Calculated properties

ordered VMo0.5W0.5O5 (space group P-4, #81)
functional: HSE06+D3(BJ)
remark: not the ground state
Voigt–Reuss–Hill shear modulus: 34.21 GPa
VRH-averaged elastic modulus E: 75.09 GPa
largest normal-mode wavenumber at the simulation cell's Brillouin-zone center: 1059 1/cm
largest atomic spin magnetic moment: 0.754 μ_B
mixing enthalpy with respect to P4/n VMoO5 and P4/n VWO5: 0.101 meV per atom
VRH Poisson's ratio: 0.097

ordered CuIn0.5Al0.5SSe (space group C2, #5)
functional: HSE06
unit cell dimension a: 7.880 Å
b-axis lattice constant: 11.11 Å
c-axis length: 5.592 Å
density: 4.705 g/cm^3
avg. NN distance r_NN: 2.351 Å
lattice parameter β (conventional cell): 134.9 deg

Ag2Ti (space group P4/nmm, #129)
functional: EAM (force field)
remark: without LO-TO splitting
highest phonon wavenumber at q = 0 (without LO–TO splitting): 257 1/cm

ZnCaOS (space group P6_3mc, #186)
functional: r2SCAN
density: 3.675 g/cm^3
avg. NN distance r_NN: 2.111 Å
unit cell dimension a: 3.757 Å
c-axis length: 11.35 Å
mean Ca-site bond distance (CN = 3): 2.281 Å
measured: density = 3.66 g/cm³ (hexagonal, calculated from lattice parameters), a = 3.755 Å (hexagonal)

L10 NiMn (space group P4/mmm, #123)
functional: r2SCAN
atomic volume: 12.0 Å3/atom
measured: volume = 11.89 Å³/atom (diffraction)

Hf2YN3 (space group P-3m1, #164), uniaxial [0001] strain of +1%
functional: PBEsol
electronic density of states near the Fermi level (within about 0.2 eV): 0.249 states/eV per atom
total energy per atom referenced to zero strain: 1.415 meV per atom
σ_uniaxial (tensile > 0): 3.675 GPa

AuAgBa2O4 (space group C2/m, #12)
functional: r2SCAN+D4
largest normal-mode wavenumber at the simulation cell's Brillouin-zone center: 553.9 1/cm

Ga2Ti6C (space group P4/mmm, #123), uniaxial [001] strain of +1%
functional: PET-MAD-S 1.6 (machine-learned potential)
remark: without LO-TO splitting
highest phonon wavenumber at q = 0 (without LO–TO splitting): 727 1/cm